First-principles data

compound, space group, case, lab value, functional, remark, top zone-centre optical mode [cm⁻¹]
Ca5VO6, C2/m, under uniaxial strain of +2% in the [010] direction, -, DFT-r2SCAN, not the ground state; without LO-TO splitting, 485
IrAuIn2, Fm-3m, -, -, DFT-PBEsol, without LO-TO splitting, 146
CdZn2In2O6, R3m, "(11-20) biaxial strain, ε = -3%", -, DFT-r2SCAN, without LO-TO splitting, 698
MgZnSnO4, Imma, -, -, PET-OMat-S+D3(BJ) (machine-learned potential), without LO-TO splitting, 627
CuAu-ordered copper indium sulfide, -, +1% biaxial (001) strain at constant perpendicular cell length, unstrained CuInS2 (I-42d): highest zone-centre phonon 328 cm⁻¹ (infrared spectroscopy), BEEF-vdW, without LO-TO splitting, 272
Zr2AlC, R3m, -, -, SevenNet-0 (machine-learned potential), without LO-TO splitting, 487
Ca2CdSnN, P4/mmm, -, -, MACE-MPA-0 (machine-learned potential), without LO-TO splitting, 398
Mg3Y6Al2In, Immm, +1.5% shear deformation between [010] and [001], -, DFT-r2SCAN, without LO-TO splitting, 253
calcium magnesium silicide (CaMgSi), F-43m, -, -, PET-OMAD-S (machine-learned potential), without LO-TO splitting, 267
Na3F2Cl, P-3m1, -, -, DFT-PBEsol, without LO-TO splitting, 318
YNiC2, Amm2, -, -, DFT-r2SCAN, without LO-TO splitting, 1369
Ca2CdTe3, P-3m1, -, -, DFT-r2SCAN, without LO-TO splitting, 222
Li2GeSe3, Imm2, -, -, DFT-PBEsol, without LO-TO splitting, 365
CoPd2Ni, P4/mmm, -, -, DFT-PBEsol, without LO-TO splitting, 248
CaZr2Co2, I4/mmm, -, -, DFT-HSE06, without LO-TO splitting, 253
SnCdTe2, P3m1, "(0001) biaxial strain, ε = +3%", -, vdW-DF3-opt2, without LO-TO splitting, 165